rev-vdW-DF2 run on alpha-GeSe (space group Pnma) finished: atomic volume = 23.6 Å3/atom; vs measured: volume = 22.57 Å³/atom (diffraction)